Computed values

Compound  Symmetry  System  Theory  Result  measured
ZnHg2BeTe4  R3m, rhombohedral  -  PBEsol  volume per atom 29.6 Å³/atom  -
tetragonal BaO2  I4/mmm  -3% uniaxial strain along [100]  PET-MAD-S 1.6 (machine-learned potential)  E_strained − E_unstrained 4.831 meV/atom; uniaxial normal stress (compression negative) -3.103 GPa  -
wurtzite zinc telluride  -  (0001) in-plane biaxial strain of +1.2%  HSE06  computed band gap 2.21 eV  ZnTe (P63mc): band gap 2.3 eV (nanostructure, micro-photoluminescence of single nanowires at room temperature)
Heusler FeCo2Si  -  -2.4% [001] uniaxial strain  r2SCAN  mass density 7.694 g/cc; average nearest-neighbor distance 2.419 Å; shortest bond length from Si to its first coordination sphere 2.419 Å; longest Si–X distance (X = first-shell neighbor) 2.419 Å; average strain perpendicular to the loading direction 0.813 %  -